| formula | symmetry | case | method | result | experiment |
|---|---|---|---|---|---|
| Ga4In2PAs5 | Pmm2, #25 | - | GGA-PBEsol | cell length a 4.075 Å; b-axis lattice constant 12.21 Å; length of lattice vector c 5.768 Å | - |
| β-ruthenium tetraphosphide | - | - | GGA-PBEsol | cell length a 4.696 Å; b-axis lattice constant 7.130 Å; length of lattice vector c 7.507 Å; density ρ 4.878 g/cc; nearest-neighbor distance averaged over all atoms 2.210 Å; min. internuclear distance 2.162 Å | a = 4.713 Å (diffraction, on the paper's own axes), density 4.84 g/cm³ (h (triclinic), 298 K, X-ray density) |
| Al5CuNi | R3m, #160 | zinc-for-aluminum substitution (ZnAl) (site 3 of 5), 1 of 20 replaced | GGA-PBEsol | cell length a 2.779 Å; length of lattice vector c 44.37 Å; average distance from the dopant site to its 12 nearest neighbors 2.803 Å; relative variation of the volume per atom -0.414 % | - |
| β-Si3N4 | P63/m | S substituting for N (site 1 of 2), 1 in 16 | GGA-PBE | cell length a 7.780 Å; length of lattice vector c 2.978 Å; average distance from the dopant site to its 3 nearest neighbors 2.146 Å; relative variation of the volume per atom 4.989 % | - |
| TaTiC2 | P4/mmm, #123 | niobium-for-tantalum substitution (NbTa), 1 of 8 replaced | r²SCAN | cell length a 3.118 Å; length of lattice vector c 4.401 Å; average distance from the dopant site to its 6 nearest neighbors 2.214 Å; relative variation of the volume per atom 0.069 % | - |
| Sn2Cu3Ag3 | Pmm2, #25 | gold-for-silver substitution (AuAg) (site 1 of 2), doped with 16.7% gold | GGA-PBE | cell length a 4.531 Å; b-axis lattice constant 5.909 Å; length of lattice vector c 5.135 Å; average distance from the dopant site to its 12 nearest neighbors 2.932 Å; relative variation of the volume per atom 0.142 % | - |
| ordered Ge0.625Si0.375 | R3m, #160 | aluminum-for-silicon substitution (AlSi) (site 1 of 3), 1 of 12 replaced | GGA-PBEsol | cell length a 3.956 Å; length of lattice vector c 38.88 Å; average distance from the dopant site to its 4 nearest neighbors 2.443 Å; relative variation of the volume per atom 0.705 % | - |
| CuScOS | Pmm2, #25 | - | GGA-PBE | cell length a 3.742 Å; b-axis lattice constant 4.070 Å; length of lattice vector c 3.956 Å | - |
| Hf4NbC5 | I4/mmm | - | GGA-PBEsol | cell length a 3.235 Å; length of lattice vector c 22.82 Å; density ρ 12.06 g/cc; nearest-neighbor distance averaged over all atoms 2.262 Å; min. internuclear distance 2.228 Å | - |
| ZrTi2CN2 | I4/mmm, #139 | vanadium-for-titanium substitution, 1 of 10 replaced | GGA-PBEsol | cell length a 3.115 Å; length of lattice vector c 12.95 Å; average distance from the dopant site to its 6 nearest neighbors 2.173 Å; relative variation of the volume per atom -0.423 % | - |
| AlGaO3 | Cm, #8 | - | GGA-PBE | cell length a 12.23 Å; b-axis lattice constant 3.012 Å; length of lattice vector c 5.774 Å; density ρ 4.654 g/cc; nearest-neighbor distance averaged over all atoms 1.843 Å; conventional-cell β 103.7 ° | - |
| B5N2P3 | Imm2, #44 | - | GGA-PBE | cell length a 2.972 Å; b-axis lattice constant 14.80 Å; length of lattice vector c 4.218 Å; density ρ 3.134 g/cc; nearest-neighbor distance averaged over all atoms 1.720 Å; min. internuclear distance 1.590 Å | - |
| 1T-titanium disulphide | - | bismuth-for-titanium substitution (BiTi), 1 of 9 replaced | r²SCAN+D3(BJ) | cell length a 3.480 Å; length of lattice vector c 5.633 Å; average distance from the dopant site to its 6 nearest neighbors 2.650 Å; relative variation of the volume per atom 3.580 % | - |
| Fe2Th | Fd-3m, #227 | hafnium-for-thorium substitution (HfTh), doped with 25% hafnium | r²SCAN | cell length a 7.375 Å; average distance from the dopant site to its 16 nearest neighbors 3.059 Å; relative variation of the volume per atom -4.127 % | - |
| ordered Zr0.8Ti0.2C | C2/m, #12 | - | GGA-PBE | cell length a 10.88 Å; b-axis lattice constant 3.285 Å; length of lattice vector c 8.035 Å; density ρ 6.281 g/cc; nearest-neighbor distance averaged over all atoms 2.289 Å; conventional-cell β 119.5 ° | - |
| ordered YBiSe1.5Te1.5 | P1, #1 | - | PBE+D3(BJ) | cell length a 4.204 Å; b-axis lattice constant 7.276 Å; length of lattice vector c 10.18 Å | - |